Calculated properties

[r²SCAN] SrIn2I4 (100) surface (C2/m), t_film = 12.2 Å: ionization potential (IP) = 5.85 eV
[r²SCAN] Sc3ZrN4 (Cmmm): unit-cell edge length a = 6.390 Å, lattice parameter b = 9.030 Å, cell parameter along the c axis = 3.197 Å
[PBEsol] Rh4CuZnGa2 (P4/mmm), In-for-Ga substitution (site 2 of 2), 1 out of 8: substitution energy E_sub = 0.94 eV
[LDA] MnFe2CoNi2 (P4/mmm), (110) surface, 6.9 Å film: work function φ = 4.56 eV
[HSE06] Be2Hg8Se6Te3S (C2): calculated VBM–CBM gap = 0.24 eV
[PBEsol] SnCoGe (F-43m) (remark: without LO-TO splitting): top zone-centre optical mode = 205 cm-1
[r²SCAN] rhombohedral BaTiO3 (R3m): unit-cell edge length a = 5.678 Å, cell parameter along the c axis = 6.982 Å [observed: a = 5.655, c = 6.955 Å (diffraction)]
[r²SCAN] Sc12Ir2Te3Se (P-6): mean density of states in a window of roughly ±0.4 eV centred on E_F = 0.959 states/eV per atom, ΔE_mix vs. P-62m Sc6IrTe2 and P-62m Sc6IrSe2 = 6.018 meV atom⁻¹
[PBEsol] ZrTaNi4Si4 (Cmmm): K_0 = 201 GPa
[PBEsol] La2ZnN2 (I4/mmm), O-for-N substitution, 1 out of 10: substitution energy E_sub = -3.01 eV
[r²SCAN+rVV10] chalcopyrite CuGaTe2, Se-for-Cu substitution, 1 out of 16: net spin magnetic moment per cell = 1 Bohr magnetons, max. atomic spin moment m_s = 0.329 Bohr magnetons
[LDA] CoAl12 (001) surface (Im-3), t_film = 11.1 Å (remark: doubtful: the k-mesh, or the interpolation on it, may be too coarse): mean density of states in a window of roughly ±0.2 eV centred on E_F = 0.399 states/eV per atom
[HSE06] Pd6NiCu (C2/m), neutral Pd vacancy (next to 3 Cu, 1 Ni and 8 Pd), 32-atom cell: mean density of states in a window of roughly ±0.4 eV centred on E_F = 0.478 states/eV per atom, spin polarization near E_F = -46.49 %, max. atomic spin moment m_s = 1.596 Bohr magnetons
[rev-vdW-DF2] IrI3 (C2/m): mean atomic volume = 34.0 Å³/atom
[HSE06] Ga8Te3Se5, sheet: calculated widest gap in the density of states around E_F = 2.334 eV, calculated E_gap (HOMO-LUMO) = 2.334 eV
[r²SCAN] Hf5Ru4Co (101) surface (P4/mmm), t_film = 9.4 Å: work function φ = 3.59 eV